Calculated properties

At the DFT (PBEsol) level, rhombohedral InAg₃Au (R3m, No. 160) (+1.5% biaxial strain in the (0001) plane) shows an average volume per atom of 18.2 A^3/atom.
According to MACE-MPA-0 (machine-learned potential), C15 Zn₂Zr (at 7.5 GPa) has an average volume per atom of 15.7 A^3/atom. Experimentally, Zn2Zr (Fd-3m) at ambient pressure has a volume of 16.86 Å³/atom (diffraction).
At the DFT (PBEsol) level, tetragonal TiZrHf₂S₈ (I4̄, No. 82) shows an average volume per atom of 19.7 A^3/atom.
At the PET-OMAD-S+D3(BJ) (machine-learned potential) level, In3GaSe3S (P3m1) shows an average volume per atom of 25.6 A^3/atom.
According to DFT (PBEsol), HgSTe4 (Pmmn) has an average volume per atom of 29.8 A^3/atom.
According to DFT (PBEsol), tetragonal ordered Mg₀.₇₅Zn₀.₂₅O (P4/mmm, No. 123) has an average volume per atom of 9.4 A^3/atom.
According to DFT (PBE), trigonal zinc silicon nitride (ZnSiN₂) (P3m1, No. 156) (+1.2% biaxial strain in the (0001) plane) has an average volume per atom of 11.0 A^3/atom.
At the r2SCAN meta-GGA level, orthorhombic WGeSi (Fdd2, No. 43) shows an average volume per atom of 14.2 A^3/atom.
At the MACE-MPA-0 (machine-learned potential) level, rhombohedral Al₃Co₃MoTi (R3̄m, No. 166) shows an average volume per atom of 13.2 A^3/atom.
At the r2SCAN meta-GGA level, wurtzite zinc sulphide shows an average volume per atom of 19.6 A^3/atom. As measured, ZnS (P63mc) has a volume of 19.81 Å³/atom (diffraction).
According to PET-MAD-S 1.6 (machine-learned potential), YRuB (P-62m) has an average volume per atom of 15.2 A^3/atom.
At the DFT (PBEsol) level, orthorhombic TaAgCs₂S₄ (Fddd, No. 70) (+1% uniaxial strain along [001]) shows an average volume per atom of 31.7 A^3/atom. Experimentally, unstrained TaAgCs2S4 (Fddd) has a volume of 32.40 Å³/atom (diffraction).
At the DFT (PBE) level, L12 FePd₃ (Pm3̄m, No. 221) shows an average volume per atom of 14.7 A^3/atom.
According to PET-MAD-S 1.6 (machine-learned potential), NbW5 (Cmmm) (at 3 GPa) has an average volume per atom of 16.0 A^3/atom.
At the DFT (PBEsol) level, monoclinic SnCdGe₂O₇ (C2, No. 5) shows an average volume per atom of 13.0 A^3/atom.
According to MACE-MPA-0 (machine-learned potential), trigonal MoTaHfC₃ (P3̄m1, No. 164) (P-3m1 order with 0% unlike pairs) has an average volume per atom of 11.4 A^3/atom.